Calculated properties

When Li2NiO2 in P-3m1 is calculated with DFT (r2SCAN), the maximum site-projected spin moment is 1.625 μB.
In experiments on undoped La2Se3 (I-43d), the band gap is 2.3 eV. When a neutral Se vacancy (6-fold site) in La2Se3 in P21/m (30-atom cell) is calculated with hybrid DFT (HSE06) (remark: doubtful: a label or description may not fit the structure that was computed), the calculated largest spacing between adjacent energy levels near the Fermi level is 1.238 eV.
When MgAlNO in No. 29 is calculated with DFT (PBEsol), the shear modulus (VRH average) is 75.25 GPa, the polycrystalline Young's modulus (Hill) is 194.0 GPa and the VRH Poisson's ratio is 0.289.
Experiment gives Fe3Ge (P63/mmc) an ordered moment of 2 μB (hexagonal kagome, Mn3Sn type, for Fe). We ran MS-B86bl on hexagonal Fe₃Ge and found that its D(E) averaged from about 0.4 eV below to about 0.4 eV above EF is 0.567 states/eV per atom, its spin polarisation in the vicinity of the Fermi level is -13.35 % and its maximum site-projected spin moment is 2.238 μB.
We ran DFT (r2SCAN) on the (100) facet of BaNbRhAs₂ (barium niobium rhodium arsenide) in No. 119 (8.2 Å film) and found that its mean nearest-neighbor separation is 2.685 Å, its slab thickness between the outermost nuclei is 6.920 Å and its minimum distance between any two atoms is 2.440 Å.
When MgZn₂SSe₂ in No. 119 is calculated with DFT (PBEsol), the me* is 0.15 m0.
When the (100) facet of CaTaNO₂ in No. 140 (5.4 Å film) is calculated with hybrid DFT (HSE06), the mean nearest-neighbor separation is 1.997 Å, the slab thickness between the outermost nuclei is 4.544 Å and the minimum distance between any two atoms is 1.841 Å.
When In₈Al₁₅GeAs₂₀Sb₄ in No. 156 is calculated with DFT-LDA (remark: doubtful: the moment doesn't fit the electron count, so bands are partly filled on this k-mesh), the maximum site-projected spin moment is 0.139 μB.
We ran r2SCAN+D3(BJ) on the (100) facet of Y-Au-Al compound YAu₂Al₂ in No. 139 (6.1 Å film) and found that its work function Φ is 4.08 eV.
We ran r2SCAN50 on Cl substituting for O (site 3 of 3) in lanthanum zinc titanate in No. 14 (1 in 24) and found that its calculated E_LUMO − E_HOMO is 6.053 eV, its net spin magnetic moment per cell is 1 μB and its maximum site-projected spin moment is 0.757 μB.
We ran DFT (r2SCAN) on As substituting for Ge (3-fold site) in La₂Pt₂Ge₃ (lanthanum platinum germanide) in No. 11 (1 in 12) and found that its D(E) averaged from about 0.4 eV below to about 0.4 eV above EF is 0.387 states/eV per atom.
When the (001) surface of Au3Sn2Sb in C2/c (9.5 Å film) is calculated with r2SCAN+D3(BJ)-ATM (remark: doubtful: it includes the strain energy of another functional's geometry), the surface energy is 0.75 J/m2.